Simulation summary

## rock-salt BaS
r2SCAN0 results
ion-clamped dielectric constant: 4.07
measured: electronic permittivity = 4.64 (rock-salt)

## 1T-ZrS<sub>2</sub>
B3LYP results
remark: it relaxed far from the starting structure
ion-clamped dielectric constant: 4.53
measured: electronic permittivity = 9.23 (CdI2 type, in the basal plane, 298 K, infrared reflectance)

## LiH [Fm-3m], at the r2SCAN+D4 geometry
r²SCAN results
ion-clamped dielectric constant: 3.91
measured: electronic permittivity = 3.6 (table mostly at 300 K)

## wurtzite BeO [P6<sub>3</sub>mc]
revPBE+D3 results
ion-clamped dielectric constant: 3.08
measured: electronic permittivity = 3 (optical dielectric constant)

## In<sub>2</sub>Te<sub>3</sub> [Imm2]
HSE06+D3 results
ion-clamped dielectric constant: 9.22

## B1 BaO
BLYP results
ion-clamped dielectric constant: 4.00
measured: electronic permittivity = 4 (298 K)

## HgSb<sub>4</sub>S<sub>8</sub> [C2/c]
PBE0 results
ion-clamped dielectric constant: 6.92
measured: electronic permittivity = 7 (livingstonite, 295 K)

## orthorhombic HoFeO<sub>3</sub>
RPBE results
ion-clamped dielectric constant: 9.99

## LiI [Fm-3m], on the r2SCAN+D4 structure
r²SCAN results
ion-clamped dielectric constant: 3.85
measured: electronic permittivity = 3.8 (tabulated)

## ZnMoO<sub>4</sub> [P-1]
LDA results
ion-clamped dielectric constant: 3.94

## NdScO<sub>3</sub> [Pnma]
LDA results
ion-clamped dielectric constant: 4.97

## stolzite (PbWO<sub>4</sub>)
r²SCAN results
ion-clamped dielectric constant: 4.55
measured: electronic permittivity = 4.3 (single crystal, in the basal plane, 293 K, infrared reflectivity oscillator fit)

## MgAl2O4 spinel [Fd-3m]
HSEsol results
ion-clamped dielectric constant: 2.88
measured: electronic permittivity = 3 (square of refractive index)

## rock-salt PbTe
PBEsol results
ion-clamped dielectric constant: 30.4
measured: electronic permittivity = 33 (cubic)

## åkermanite (Ca<sub>2</sub>MgSi<sub>2</sub>O<sub>7</sub>)
revPBE+D3 results
ion-clamped dielectric constant: 2.89

## kotoite-type Ni<sub>3</sub>(BO<sub>3</sub>)<sub>2</sub>
LDA results
ion-clamped dielectric constant: 10.0

## CdCl2-type CoCl<sub>2</sub>
RPBE results
remark: it relaxed far from the starting structure
ion-clamped dielectric constant: 3.88

## Ba3Cr2O8 [R-3m], on the r2SCAN+U structure
HSE06 results
remark: on the structure from r²SCAN+U
ion-clamped dielectric constant: 3.72

## dolomite CaMg(CO<sub>3</sub>)<sub>2</sub>
revPBE+D3 results
ion-clamped dielectric constant: 2.75

## orthorhombic PbHfO<sub>3</sub> [Pbam]
RPBE results
ion-clamped dielectric constant: 5.87

## C [Fd-3m], at the r2SCAN+D4 geometry
r²SCAN results
ion-clamped dielectric constant: 5.77
measured: electronic permittivity = 5.7 (diamond)

## calcite (CaCO<sub>3</sub>)
BLYP results
ion-clamped dielectric constant: 2.68
measured: electronic permittivity = 2.683 (calcite, in the basal plane, extrapolated from visible refractive index, refractive index dispersion)

## cubic BAs
PBE results
ion-clamped dielectric constant: 9.86

## (NH<sub>4</sub>)<sub>6</sub>Sb<sub>4</sub>(SO<sub>4</sub>)<sub>3</sub>F<sub>12</sub> [P3]
B3LYP results
remark: it relaxed far from the starting structure
ion-clamped dielectric constant: 2.32

## bixbyite In<sub>2</sub>O<sub>3</sub>, at the r2SCAN+rVV10 geometry
r²SCAN results
ion-clamped dielectric constant: 4.30
measured: electronic permittivity = 4.5

## MgGa<sub>2</sub>S<sub>4</sub> [C2/c], geometry optimized with r2SCAN
r2SCAN with independent particles and HSE06's gap results
ion-clamped dielectric constant: 5.21

## rock-salt RbCl [Fm-3m], at the r2SCAN+rVV10 geometry
r²SCAN results
ion-clamped dielectric constant: 2.28
measured: electronic permittivity = 2.19 (rock-salt, square of optical refractive index)

## thenardite (Na<sub>2</sub>SO<sub>4</sub>) [Fddd]
revPBE results
ion-clamped dielectric constant: 2.17

## anglesite (PbSO<sub>4</sub>) [Pnma]
PBE results
ion-clamped dielectric constant: 3.63

## zinc-blende ZnSe [F-43m]
HSE06+D3 results
ion-clamped dielectric constant: 6.02
measured: electronic permittivity = 5.7

## Si
RPBE results
ion-clamped dielectric constant: 12.8
measured: electronic permittivity = 12.1

## rock-salt RbBr [Fm-3m]
BLYP results
ion-clamped dielectric constant: 2.38
measured: electronic permittivity = 2.33